Formula, Space group, Case, Theory, Remark, Result, experiment
trigonal Lu2O2S, P-3m1, -, HSE06 hybrid DFT, -, length of lattice vector a 3.711 Å; unit-cell edge length c 6.496 Å, a = 3.708 Å (powder XRD)
cubic NbHfBaNaO6, F-43m, "Ta substitutional on Nb (Ta_Nb), sublattice concentration 1/4", r2SCAN meta-GGA, -, length of lattice vector a 8.131 Å; avg. dopant–NN distance (6 neighbors) 1.994 Å; relative variation of the volume per atom 0.043 %, -
monoclinic SnWS4, Cm, "Nb substitutional on W (Nb_W), sublattice concentration 1/6", r²SCAN+rVV10, -, length of lattice vector a 12.12 Å; cell length b 3.385 Å; unit-cell edge length c 6.245 Å; avg. dopant–NN distance (6 neighbors) 2.495 Å; relative variation of the volume per atom 0.475 %, -
tetragonal BiIn, P4/nmm, "Lu substitutional on In (Lu_In), 6.25% Lu doping", DFT (PBEsol), -, length of lattice vector a 4.936 Å; unit-cell edge length c 4.767 Å; avg. dopant–NN distance (12 neighbors) 3.436 Å; relative variation of the volume per atom -0.534 %, -
triclinic SnZrS4, P1, "Ga substitutional on Sn (Ga_Sn) (site 1 of 2), sublattice concentration 1/4", r²SCAN+D3(BJ), -, length of lattice vector a 3.627 Å; cell length b 6.442 Å; unit-cell edge length c 12.18 Å; avg. dopant–NN distance (6 neighbors) 2.554 Å; relative variation of the volume per atom -2.447 %, -
trigonal CrIrTlO6, P312, -, DFT (PBEsol), doubtful, length of lattice vector a 5.082 Å; unit-cell edge length c 4.760 Å, -
orthorhombic Pt2W, Immm, "Mg substitutional on W (Mg_W), sublattice concentration 1/9", r2SCAN meta-GGA, -, length of lattice vector a 2.773 Å; cell length b 3.939 Å; unit-cell edge length c 8.353 Å; avg. dopant–NN distance (12 neighbors) 2.798 Å; relative variation of the volume per atom 0.259 %, -
rosiaite-type MnSb2O6, -, -, r2SCAN meta-GGA, -, length of lattice vector a 5.216 Å; unit-cell edge length c 4.639 Å; volumetric mass density 5.992 g/cm^3; mean NN distance 2.022 Å; separation of the closest pair of atoms 1.994 Å, "a = 5.207, c = 4.663 Å (298 K, diffraction)"
monoclinic In5Se6, C2/m, -, r2SCAN meta-GGA, -, length of lattice vector a 6.989 Å; cell length b 12.08 Å; unit-cell edge length c 7.118 Å; angle between the a and c axes of the conventional cell 109.6 deg, -
alpha-Sn, Fd-3m, "Pt substituting for Sn, 1 in 32", r2SCAN meta-GGA, -, length of lattice vector a 6.535 Å; avg. dopant–NN distance (4 neighbors) 2.593 Å; relative variation of the volume per atom -1.452 %, -
orthorhombic FeTi3N, Cmcm, -, r2SCAN meta-GGA, -, length of lattice vector a 2.988 Å; cell length b 10.39 Å; unit-cell edge length c 8.076 Å; volumetric mass density 5.654 g/cm^3; mean NN distance 2.163 Å; separation of the closest pair of atoms 2.093 Å, -
chalcopyrite ZnGeAs2, -, "Na substitutional on Zn (Na_Zn), sublattice concentration 1/8", r2SCAN meta-GGA, -, length of lattice vector a 5.708 Å; unit-cell edge length c 11.29 Å; avg. dopant–NN distance (4 neighbors) 2.648 Å; relative variation of the volume per atom 1.985 %, -
Ag2ZnSnS2Te2, Fmm2, "Al substituting for Sn, 1 in 4", r2SCAN meta-GGA, -, length of lattice vector a 7.888 Å; cell length b 8.600 Å; unit-cell edge length c 12.61 Å; avg. dopant–NN distance (4 neighbors) 2.457 Å; relative variation of the volume per atom -2.024 %, -
trigonal Al2GaBP4, P3m1, "Si substitutional on B (Si_B), sublattice concentration 1/4", r2SCAN meta-GGA, -, length of lattice vector a 3.746 Å; unit-cell edge length c 12.31 Å; avg. dopant–NN distance (4 neighbors) 2.409 Å; relative variation of the volume per atom 2.508 %, -
tetragonal Al4MoTi, I-4m2, -, r2SCAN meta-GGA, -, length of lattice vector a 3.905 Å; unit-cell edge length c 24.05 Å, -
tetragonal CoBaSi, P4/nmm, -, DFT (PBEsol), -, length of lattice vector a 3.900 Å; unit-cell edge length c 9.782 Å; volumetric mass density 5.009 g/cm^3; mean NN distance 2.582 Å; mean separation ⟨d⟩ between silicon and its 4 closest neighbors 2.244 Å, -
rhombohedral VY3O6, R-3, "Cl substitutional on O (Cl_O) (site 2 of 2), sublattice concentration 1/24", r2SCAN meta-GGA, -, length of lattice vector a 9.450 Å; unit-cell edge length c 10.75 Å; avg. dopant–NN distance (4 neighbors) 2.667 Å; relative variation of the volume per atom 2.058 %, -
tetragonal Al3Ti, I4/mmm, "Nb substitutional on Ti (Nb_Ti) (site 2 of 2), 25% Nb doping", r2SCAN meta-GGA, -, length of lattice vector a 3.849 Å; unit-cell edge length c 33.68 Å; avg. dopant–NN distance (12 neighbors) 2.830 Å; relative variation of the volume per atom 0.147 %, -
tetragonal TiCu2Rb2S4, P42/mcm, -, r2SCAN meta-GGA, -, length of lattice vector a 5.591 Å; unit-cell edge length c 13.29 Å, "a = 5.605, c = 13.154 Å (153 K, X-ray diffraction)"
cubic CoLaSrH6, F-43m, -, DFT (PBEsol), -, length of lattice vector a 7.270 Å, -
tetragonal GaCuMg2Se4, I-42m, "S substitutional on Se (S_Se), sublattice concentration 1/20", HSE06 hybrid DFT, -, length of lattice vector a 5.795 Å; unit-cell edge length c 11.48 Å; avg. dopant–NN distance (4 neighbors) 2.400 Å; relative variation of the volume per atom -0.768 %, -
moncheite (PtTe2), -, "B substitutional on Pt (B_Pt), sublattice concentration 1/18", r2SCAN meta-GGA, -, length of lattice vector a 4.013 Å; unit-cell edge length c 5.585 Å; avg. dopant–NN distance (6 neighbors) 2.712 Å; relative variation of the volume per atom 1.173 %, -
TaNbRu4Rh2, P4/mmm, "Ti substituting for Nb, 1 in 4", r2SCAN meta-GGA, -, length of lattice vector a 5.446 Å; unit-cell edge length c 3.889 Å; avg. dopant–NN distance (12 neighbors) 2.722 Å; relative variation of the volume per atom -0.414 %, -
tetragonal AlCo5NbTi, P4/mmm, -, r2SCAN meta-GGA, -, length of lattice vector a 3.816 Å; unit-cell edge length c 6.564 Å, -